Sr3CdPtO6 (R-3c): theory against experiment

Lattice constant c. Calculations give 11.85 Å with DFT-PBE and 11.68 Å with DFT-PBEsol. Experiment gives 11.594 Å (293 K, diffraction).

Lattice constant a. Calculations give 9.551 Å with DFT-PBEsol and 9.729 Å with DFT-PBE. Experiment gives 9.641 Å (293 K, diffraction).

Volume. Calculations give 13.98 Å³/atom with DFT-PBEsol, 14.8 Å³/atom with MACE-MPA-0 (machine-learned potential), 14.72 Å³/atom with PET-OMat-S (machine-learned potential), 14.23 Å³/atom with DFT-r2SCAN and 14.71 Å³/atom with DFT-PBE. In the lab it is 14.14 Å³/atom (293 K, diffraction).